Simulation summary

crystal & space group & system & method & calculated energy gap [eV] & observed \\
\hline
Zn3CdO4 & P-43m & - & revPBE & 0.35 & Zn3CdO4 (alloy, P63mc): band gap 2.46 eV (film, near-band-edge luminescence) \\
rhombohedral WS2 & - & two-dimensional crystal, 4 monolayers & HSE06@PBE & 1.51 & WS2 (R3m): optical gap 2.02 eV (film, 1 layer, photoluminescence band centre) \\